Crystal	Space group	System	Functional	Remark	Result	measured
Nb4NiP	P4/mcc	neutral O interstitial, 24-atom cell	vdW-DF3-opt2	-	density of states within about 0.4 eV of the Fermi energy 0.786 states/eV per atom	-
InTe	R-3m	2D sheet, 2-layer	optB86b-vdW	-	calculated direct band gap 0.910 eV	InTe (P63/mmc): band gap 1.8 eV (film, 2 layers, scanning tunnelling spectroscopy)
RhRu<sub>3</sub>	P-6m2	Ag at the Ru position (site 3 of 5), 11.1% Ag substitution	rev-vdW-DF2	-	density of states within about 0.4 eV of the Fermi energy 0.977 states/eV per atom	-
GaNb<sub>3</sub>C	Cmcm	Hf at the Nb position (14-fold site), on 1 of 18 sublattice sites	DFT-HSE06	-	density of states within about 0.4 eV of the Fermi energy 0.351 states/eV per atom	-
ordered Cd<sub>0.5</sub>Hg<sub>0.5</sub>S<sub>0.5</sub>Te<sub>0.5</sub>	I2<sub>1</sub>2<sub>1</sub>2<sub>1</sub>	neutral S monovacancy, cell size N<sub>atoms</sub> = 32	DFT-r2SCAN	-	mean radial shift ⟨Δr⟩ of the defect's first neighbours (negative if inward) 0.011 Å; maximum change in position of a host atom 0.911 Å	-
rock-salt CrN	Fm-3m	Si substituting for Cr, 1 in 16	DFT (LDA)	not the ground state; doubtful	net spin magnetisation per cell 21.97 μ_B	-
Ga<sub>3</sub>PAs<sub>2</sub>	Pm	neutral As monovacancy (site 3 of 4), 24 atoms per supercell, pure elements as reference	DFT-r2SCAN	-	ΔE<sub>f</sub> 3.45 eV	-
TaLi<sub>7</sub>O<sub>6</sub>	R3	Fe at the Li position (site 1 of 3), on 1 of 28 sublattice sites	DFT-PBEsol	-	net spin magnetisation per cell 3 μ_B; largest atomic spin magnetic moment 2.946 μ_B	-
ordered Mg<sub>0.2</sub>Cd<sub>0.8</sub>Se<sub>0.4</sub>Te<sub>0.6</sub>	Cm	-	r²SCAN+rVV10	-	effective mass of electrons 0.11 m_e	-
ZrBr2I2	C2/c	neutral Br interstitial, 30-atom cell	M11	-	calculated energy gap between occupied and unoccupied states 5.364 eV; net spin magnetisation per cell 1 μ_B; largest atomic spin magnetic moment 0.415 μ_B	-
HfBaS<sub>3</sub>	Cmmm	Bi at the Hf position, on 1 of 6 sublattice sites	rMS-RPBEl	doubtful: it includes the strain energy of another functional's geometry	substitution energy 5.12 eV	-
Nb2PtAl3	P63/mmc	-	DFT-PBEsol	-	density of states within about 0.4 eV of the Fermi energy 0.407 states/eV per atom	-
HgCd<sub>2</sub>Se<sub>2</sub>Te	Imm2	-	mBEEF	-	hole effective mass (harmonic mean over directions) 0.106 m_e	-
La3Pd2Sn4	C2/m	(010) surface, 7.0 Å film	DFT-HSE06	doubtful: it includes the strain energy of another functional's geometry	surface energy 1.05 J m-2	-
CoPd	P-3m1	(10-10) surface, 4.6 Å film	DFT-PBEsol	-	density of states within about 0.2 eV of the Fermi energy 1.346 states/eV per atom; spin polarization near the Fermi level -42.13 %; largest atomic spin magnetic moment 1.909 μ_B	-
AlCu<sub>2</sub>Ta	P4mm	neutral antisite Al on the Ta sublattice, 32 atoms per supercell, pure elements as reference	OFR2	doubtful: it includes the strain energy of another functional's geometry	ΔE<sub>f</sub> 0.10 eV	-
MnPt2Zn8	Immm	(001) surface, 10.5 Å film	DFT-r2SCAN	not the ground state	nearest-neighbor distance averaged over all atoms 2.585 Å; geometric slab thickness excluding atomic radii 9.309 Å; shortest interatomic contact 2.493 Å	-
ordered Mg<sub>0.4</sub>Hg<sub>0.2</sub>Zn<sub>0.4</sub>Se	Cm	neutral Zn monovacancy (site 1 of 2), cell size N<sub>atoms</sub> = 30	DFT-PBEsol	doubtful	net spin magnetisation per cell 0.168 μ_B; largest atomic spin magnetic moment 0.028 μ_B	-
CsCuSe4	P212121	neutral Cs vacancy, 48-atom cell, from the pure elements	WC	doubtful: it includes the strain energy of another functional's geometry	ΔE<sub>f</sub> 3.56 eV	-
Hg<sub>2</sub>BeTe<sub>3</sub> (100) surface	Cmc2<sub>1</sub>	t<sub>film</sub> = 6.5 Å	HISS	-	calculated direct band gap 2.337 eV	-
xifengite (Fe<sub>5</sub>Si<sub>3</sub>)	-	Mo at the Fe position (15-fold site), on 1 of 20 sublattice sites	DFT-r2SCAN	doubtful: the cells may differ in a second way, such as a distortion that only some of them made, so their differences needn't come from the stated change	substitution energy -0.18 eV	-
In4TeS3	Pm	Ge substituting for In (site 3 of 4), 25% Ge	DFT-r2SCAN	-	calculated width of the largest electronic gap close to E<sub>F</sub> 0.292 eV; calculated energy gap between occupied and unoccupied states 0.000 eV	-
GaInNAs	Pmc2<sub>1</sub>	Si at the N position, on 1 of 8 sublattice sites	DFT (LDA)	doubtful: the moment doesn't fit the electron count, so bands are partly filled on this k-mesh	net spin magnetisation per cell 0.551 μ_B; largest atomic spin magnetic moment 0.147 μ_B	-
BeSrSbH	P3m1	Bi at the Sb position, on 1 of 9 sublattice sites	SCAN	doubtful: it includes the strain energy of another functional's geometry	substitution energy 0.52 eV	-